Calculated properties

When ilmenite FeTiO3 is calculated with r2SCAN+rVV10, the site-resolved spin magnetic moment of Fe is 3.50 μ_B. When it is measured, the ordered moment is 4 μB (ilmenite, for Fe).

When rock salt NaBr (r2SCAN+rVV10 optimized structure) is calculated with an optimally tuned hybrid with spin-orbit coupling, the calculated electronic band gap is 7.43 eV. In experiments on it, the band gap is 7.1 eV.

We ran BEEF-vdW on NaCl-type CaSe and found that its E_form is -2.08 eV atom⁻¹. Experiment gives it a formation enthalpy of -88 kcal/mol (298 K).

When ZrGeTe4 (space group Cmc21) is calculated with PBE0, the calculated electronic band gap is 1.54 eV. Experiment gives it a band gap of 0.5 eV (photoresponse onset).

When IrSn2 (space group Fm-3m, no. 225) is calculated with HSEsol, the E_form is -0.40 eV atom⁻¹.

We ran r2SCAN+D4 on Mo (space group Im-3m, no. 229) and found that its net magnetic moment μ is 0.00 μB/atom.

We ran revPBE+D3 on PbCu2O2 (space group C2/c) and found that its E_form is -0.53 eV atom⁻¹.

When KInS2 (space group C2/c, no. 15) (r2SCAN+rVV10 optimized structure) is calculated with CAM-B3LYP, the calculated electronic band gap is 5.92 eV.

When gurimite (Ba3V2O8) is calculated with PBEsol (remark: without LO-TO splitting), the highest Γ-point phonon frequency is 860 cm-1.

We ran HSE06 on Ba2TbNbO6 (space group I4/m, no. 87) and found that its cell parameter a is 5.961 Å and its cell parameter along the c axis is 8.497 Å. When it is measured, a = 5.984, c = 8.482 Å (diffraction).

We ran PET-MAD, Reuss's bound at 300 K, on a structure that the potential relaxed and DFT didn't on α-Sn (space group Fd-3m) and found that its bulk modulus B is 38 GPa. Measurements on it find a bulk modulus of 42.6 GPa (α (diamond cubic)).

We ran PBE0 on CoTa2O6 (space group P42/mnm) and found that its calculated electronic band gap is 4.74 eV. Experiment gives it a band gap of 3.22 eV (trirutile, powder, UV-Vis diffuse reflectance).

We ran r2SCAN+D3 on Tb3Fe5O12 garnet (remark: 4f moments left out) and found that its site-resolved spin magnetic moment of Fe is 3.83 μ_B.

We ran r2SCANh on rock-salt ScN (space group Fm-3m) and found that its mean atomic volume is 11.3 Å³/atom. Experiment gives it a volume of 11.39 Å³/atom (diffraction).

When hcp Ru (space group P63/mmc) is calculated with r2SCANh, the bulk modulus B is 360 GPa. Experimentally, it has a bulk modulus of 316 GPa.

We ran HSE06 on B1 YbTe (r2SCAN+rVV10 optimized structure) and found that its calculated lowest direct bandgap is 1.40 eV.